{"formula": "cesium silver hafnium fluoride (CsAgHfF6)", "sg": "P312", "xc": "HSE06", "remark": "without LO-TO splitting", "highest optical phonon frequency at Γ [cm-1]": 576}
{"formula": "Al2Ge2O7", "sg": "C2/m", "xc": "SevenNet-0 (machine-learned potential)", "remark": "without LO-TO splitting", "highest optical phonon frequency at Γ [cm-1]": 1070}
{"formula": "alpha-GeTe", "case": "+1.5% shear strain between [0001] and [1-100]", "xc": "PET-OMAD-S (machine-learned potential)", "remark": "without LO-TO splitting", "highest optical phonon frequency at Γ [cm-1]": 108, "observed": "unstrained GeTe (rhombohedral ferroelectric, R3m): highest zone-centre phonon = 127 cm⁻¹ (Raman scattering)"}
{"formula": "ordered Ga0.75Al0.25As0.5Sb0.5", "sg": "R3m", "case": "+1% uniaxial strain along [1-100]", "xc": "PBEsol", "remark": "without LO-TO splitting", "highest optical phonon frequency at Γ [cm-1]": 354}
{"formula": "BaSrZnB2O6", "sg": "Cm", "xc": "MACE-MPA-0 (machine-learned potential)", "remark": "without LO-TO splitting", "highest optical phonon frequency at Γ [cm-1]": 1195}
{"formula": "yttrium silver oxide (YAgO2)", "sg": "P63/mmc", "xc": "r2SCAN", "remark": "without LO-TO splitting", "highest optical phonon frequency at Γ [cm-1]": 650}
{"formula": "Ag4RhCu intermetallic", "sg": "I422", "case": "on the lattice of Mg4RhCu", "xc": "r2SCAN", "remark": "without LO-TO splitting", "highest optical phonon frequency at Γ [cm-1]": 201}
{"formula": "Ba2ZnO2ClBr", "sg": "I4mm", "xc": "PBEsol", "remark": "without LO-TO splitting", "highest optical phonon frequency at Γ [cm-1]": 385}
{"formula": "beryllium oxide (BeO)", "sg": "Pm-3n", "xc": "PET-OMAD-S (machine-learned potential)", "remark": "without LO-TO splitting", "highest optical phonon frequency at Γ [cm-1]": 1013, "observed": "BeO (bromellite, P63mc): highest zone-centre phonon = 1097 cm⁻¹ (Raman)"}
{"formula": "In3Se2S2", "sg": "C2/m", "case": "-4.5% biaxial strain in the (001) plane", "xc": "PBEsol", "remark": "without LO-TO splitting", "highest optical phonon frequency at Γ [cm-1]": 262}
{"formula": "Ga4N2PAs", "sg": "P3m1", "xc": "r2SCAN", "remark": "without LO-TO splitting", "highest optical phonon frequency at Γ [cm-1]": 629}
{"formula": "Cu2CdSnSeTe3", "sg": "Cm", "case": "+3% uniaxial strain along [010], other dimensions held", "xc": "PBEsol", "remark": "without LO-TO splitting", "highest optical phonon frequency at Γ [cm-1]": 194}